Computed values

LaAsO4 [I41/a]
functional: r2SCAN
volume: 13.3 Å³/atom

ordered W0.75Mo0.25S1.25Se0.75 [P3m1]
functional: r²SCAN+D3(BJ)
remark: without LO-TO splitting
highest zone-center phonon: 467 cm-1

TiCr2SiC4 [P3m1]
functional: SevenNet-0 (machine-learned potential)
remark: doubtful: it relaxed to a cell whose proportions differ from the given one's by over 8%
volume: 10.8 Å³/atom

YBaCuFeO5 [P4mm], +1% uniaxial strain along [001]
functional: PET-OMat-S (machine-learned potential)
remark: not the ground state
volume: 13.6 Å³/atom

Y4AsP2Se [P2/m]
functional: rev-vdW-DF2
density of states within about 0.2 eV of the Fermi level: 0.215 states/eV per atom

WO2Cl2 [Pmc21], (100) in-plane biaxial strain of -2%
functional: M08-SO
computed band gap: 5.51 eV
experiment: unstrained WO2Cl2 (Cc): band gap = 2.8 eV (UV-vis diffuse reflectance)

Ti5Cr [P4/mmm]
functional: PBEsol
formation energy: 0.06 eV/atom

Na2ZrF6 [P-31m]
functional: r²SCAN+D3(BJ)
remark: doubtful
hole mass (harmonic mean over directions): 8.016 m_e

MoPt2 [I4/mmm], same cell size and shape as TaPt2
functional: GAM
mean Fermi velocity: 1.900 10⁵ m/s
Drude plasma energy (mean over directions): 2.426 eV
Drude plasma energy (in the basal plane): 2.512 eV
Drude plasma energy (along c): 2.245 eV
resistivity times mean free path, ρλ (mean over directions): 24.40 10⁻¹⁶ Ω m²
resistivity times mean free path, ρλ (in the basal plane): 24.58 10⁻¹⁶ Ω m²

HfZrSnS6 [R3], external pressure of 2 GPa
functional: r²SCAN+D3(BJ)
volume: 21.7 Å³/atom

CaAg2 [Imma], biaxially strained by +3% in the (010) plane, cell otherwise fixed
functional: r2SCAN
remark: without LO-TO splitting
highest zone-center phonon: 180 cm-1

Pb7Sn3 [C2/m], (001) in-plane biaxial strain of +1%
functional: PBEsol
lattice constant a: 17.58 Å
lattice constant b: 4.994 Å
lattice constant c: 6.847 Å
density: 10.23 g/cm³
mean distance to the nearest neighbour: 3.393 Å
shortest distance from Pb to its first shell of neighbours: 3.373 Å

WNi6Zn [P4/mmm], (001) in-plane biaxial strain of -1%
functional: r2SCAN
lattice constant a: 3.539 Å
lattice constant c: 7.135 Å
density: 11.18 g/cm³
mean distance to the nearest neighbour: 2.502 Å
shortest distance from Ni to its first shell of neighbours: 2.502 Å
longest distance from Ni to its first shell of neighbours: 2.522 Å

AgIr7 [P4/mmm], (110) in-plane biaxial strain of -1%
functional: PET-OMat-S (machine-learned potential)
volume: 14.7 Å³/atom

ordered AlP0.5Sb0.5 [R3m], external pressure of 2 GPa
functional: r2SCAN
lattice constant a: 4.074 Å
lattice constant c: 20.10 Å
density: 3.564 g/cm³
mean distance to the nearest neighbour: 2.431 Å
shortest distance from Sb to its first shell of neighbours: 2.572 Å
longest distance from Sb to its first shell of neighbours: 2.637 Å

RbBe2F5 [C2], [010]–[100] shear strain: +4.5%
functional: PBEsol
computed smallest direct gap: 7.244 eV

TaAl2 [P6/mmm]
functional: HSE06
lowest optical phonon at the zone centre (negative if imaginary): 126.1 cm⁻¹

LiAgSr2As2 [P-4m2]
functional: LDA
energy of mixing from LiSrAs and AgSrAs in the P4/nmm structure: -16.38 meV/atom

TiTa2Mo5 [I4/mmm]
functional: PBEsol
formation energy: -0.14 eV/atom

CaOsPtSi2 [I-4m2]
functional: MACE-MPA-0 (machine-learned potential)
volume: 17.1 Å³/atom

CsSrCO3F [P-6m2]
functional: SevenNet-l3i5 (machine-learned potential)
volume: 18.2 Å³/atom

ordered GaSe0.5S0.5 [P1]
functional: r²SCAN+rVV10
remark: doubtful: it includes the strain energy of another functional's geometry
formation energy: -0.74 eV/atom

Hf2Sn [P63/mmc]
functional: PET-OMat-S (machine-learned potential)
volume: 21.7 Å³/atom

Mg2SnO4 [Pbam]
functional: r²SCAN+D3(BJ)
highest zone-centre vibration of the computed cell: 712.7 cm⁻¹